Computed values

formula	space group	system	theory	remark	result	lab value
CrMg3	I4/mmm	-	HISS	-	theoretical Eg 0.00 eV	-
CdZn4SeTe4	Cm	+2.4% shear, axes [0001] and [1-100]	GGA-PBEsol	doubtful: it relaxed to a cell whose proportions differ from the given one's by over 8%	harmonic mean of the directional hole effective masses 0.200 m_0; E(ε) − E(0) 0.917 meV/atom; shear stress component 0.437 GPa	-
Fe5Ga2Si	I4/mmm	(001) biaxial strain, ε = -1.5%	SevenNet-0 (machine-learned potential)	-	E(ε) − E(0) 1.297 meV/atom; half-trace of the in-plane stress tensor (compression negative) -0.675 GPa	-
TiRu2Pt	P4/mmm	-	GGA-PBEsol	-	V/N 14.0 Å^3/atom	-
PdSe2	Pa-3	under 6 GPa	MACE-MPA-0 (machine-learned potential)	-	V/N 19.0 Å^3/atom	PdSe2 (Pbca) at ambient pressure: volume 21.20 Å³/atom (diffraction)
BaTlO3	Pm-3m	-	MACE-MPA-0 (machine-learned potential)	-	bulk modulus 76 GPa	-
fcc Ag	-	(110) biaxial strain, ε = -1.5%	EAM (force field)	-	E(ε) − E(0) 4.327 meV/atom; half-trace of the in-plane stress tensor (compression negative) -2.727 GPa	-
GaAl3SbPAs2	Imm2	50% unlike-species pairs, Imm2 ordering	HSE	-	relative energy E_rel (reference: Amm2 ordering) 14.29 meV/atom	-
AuAg	P21/m	-	GGA-PBEsol	-	density of states N(E) averaged over approximately EF ± 0.2 eV 0.259 states/eV per atom	-
Sn5Ge2Si3	Imm2	-	r²SCAN	-	V/N 27.7 Å^3/atom	-
Cu2Fe2TeO6	C2/m	-	SOGGA	-	net magnetic moment μ 0.73 Bohr magnetons per atom	-
TlC4O2F2	P-1	-	GGA-PBEsol	-	theoretical smallest direct gap 3.002 eV	-